Task: estimate the BLYP result for Ca3Cu2O5 [Immm].
Answer: cell volume per atom 12.9 A^3/atom

Q: What does r2SCAN+rVV10 give for Ni4InSb [C2/m]?
A: The cell volume per atom is 13.5 A^3/atom.

Q: What does GFN1-xTB (tight binding) give for ordered Nb0.875Ta0.125 [I4/mmm]?
A: The cell volume per atom is 18.8 A^3/atom.

Q: What does r2SCAN+SOC give for CaWS4 [I41/a]?
A: The cell volume per atom is 24.4 A^3/atom.

Task: estimate the DFT-r2SCAN result for Sr2NiZnN [P4/mmm].
Answer: cell volume per atom 21.0 A^3/atom

Q: What does r2SCAN+D3(BJ)-ATM give for In5NP2As2 [R3m] (at 1 GPa)?
A: The cell volume per atom is 24.1 A^3/atom.

Q: What does DFT-PBEsol give for Ti2NbGe6 [C222]?
A: The cell volume per atom is 15.6 A^3/atom.

Q: What does DFT-PBEsol give for MgCdHg2Te4 [P-42m]?
A: The cell volume per atom is 34.1 A^3/atom.

Task: estimate the GFN1-xTB (tight binding) result for wurtzite BeTe [P63mc] (+1.5% biaxial strain in the (11-20) plane).
Answer: cell volume per atom 21.9 A^3/atom

Q: What does r2SCAN+SOC give for Zr4GaSnN2 [P-6m2]?
A: The cell volume per atom is 16.7 A^3/atom.

Q: What does rVV10 give for rhombohedral ScCuO2 (-1.6% uniaxial strain along [1-100])?
A: The cell volume per atom is 13.0 A^3/atom.
Measurements on unstrained ScCuO2 (R-3m) find a volume of 12.75 Å³/atom (diffraction).

Task: estimate the DFT-PBEsol result for K2MgSiS4 [I-42m].
Answer: cell volume per atom 22.8 A^3/atom

Task: estimate the HISS result for Ga7PAs6 [I-4m2].
Answer: cell volume per atom 22.1 A^3/atom

Task: estimate the DFT-HSE06 result for Ba2Sr2ZnAu [P-4m2].
Answer: cell volume per atom 42.9 A^3/atom

Task: estimate the rev-vdW-DF2 result for Bi2Se3 [P-3m1].
Answer: cell volume per atom 29.8 A^3/atom
In experiments on Bi2Se3 (R-3m), the volume is 28.38 Å³/atom (diffraction).

Q: What does DFT-PBEsol give for Ta4GeC2P [P-6m2]?
A: The cell volume per atom is 13.6 A^3/atom.